Computed values

Within PBE+D3(BJ), As1 Mg3 Sb1 (C2/m) is found to have a V/N of 23.6 Å3/atom.
Cs1 K2 O8 Sc1 V2 (P-3m1) was studied in DFT (PBE), where its V/N equals 16.7 Å3/atom.
C2 Ge1 N8 Si3 (Pm) was studied in r2SCAN meta-GGA, where its V/N equals 9.3 Å3/atom.
Within DFT (PBEsol), Au4 In4 Sb1 Sn3 (Pm) is found to have a V/N of 24.2 Å3/atom.
Within revPBE, Ga1 N2 O1 P1 (Cm) is found to have a V/N of 12.5 Å3/atom.
Ag1 Cu2 Ni1 (P3m1) was studied in DFT (PBEsol), where its V/N equals 12.5 Å3/atom.
Within DFT (PBEsol), Sc2AlN3 (Immm) is found to have a V/N of 10.3 Å3/atom.
Within RPBE, cubic MoO3 is found to have a V/N of 14.1 Å3/atom. In experiments on MoO3 (Pnma), the volume is 12.69 Å³/atom (diffraction).
Within DFT (PBE), Br3 Cd1 Cl3 Cs2 Pb1 (Cmmm) is found to have a V/N of 36.6 Å3/atom.
Within DFT (PBEsol), O3 Y2 (Pccn) is found to have a V/N of 14.4 Å3/atom. In the lab, O3 Y2 (Ia-3) shows a volume of 15.07 Å³/atom (298 K, diffraction).
MgZnO2 (R3m) was studied in rigid-ion Morse (force field), where its V/N equals 11.9 Å3/atom.
Within EAM (force field), Fe (Fm-3m) is found to have a V/N of 12.2 Å3/atom. Measurements on Fe (Fm-3m) find a volume of 11.58 Å³/atom (diffraction).
Within DFT (PBE), chalcopyrite CdSnP2 (I-42d) is found to have a V/N of 26.2 Å3/atom.
Within PET-OMat-S (machine-learned potential), RuIr (R-3m) is found to have a V/N of 14.2 Å3/atom.
Co1 Ru1 Si4 (Pmmn) was studied in DFT (PBE), where its V/N equals 13.9 Å3/atom.
Mg3ZnS4 (P-6m2) was studied in DFT (PBEsol), where its V/N equals 20.4 Å3/atom.
Within PBE+D3(BJ), Sb2Te3 (R-3m) is found to have a V/N of 31.2 Å3/atom. Experimentally, it has a volume of 31.24 Å³/atom (diffraction).
TiNbC2 (R-3m) was studied in DFT (PBEsol), where its V/N equals 10.5 Å3/atom.
bridgmanite (MgSiO3) (Pnma) was studied in PET-MAD-S 1.6 (machine-learned potential), where its V/N equals 8.1 Å3/atom. Experimentally, it has a volume of 8.13 Å³/atom (diffraction).
Within rigid-ion Morse (force field), ilmenite NiTiO3 (remark: not the ground state) is found to have a V/N of 10.4 Å3/atom. Experimentally, NiTiO3 (R-3) has a volume of 10.08 Å³/atom (diffraction).
Within DFT (PBEsol), Ca4SnPbO8 (P2/m) is found to have a V/N of 13.3 Å3/atom.
Within vdW-DF-cx, C1 Nb1 V1 (P3m1) is found to have a V/N of 12.4 Å3/atom.
Within DFT (PBE), Na8 O10 Se1 Te1 (P1) is found to have a V/N of 12.5 Å3/atom.
Within DFT (PBEsol), Nb2 Se10 Ta1 V1 (Pm) is found to have a V/N of 26.7 Å3/atom.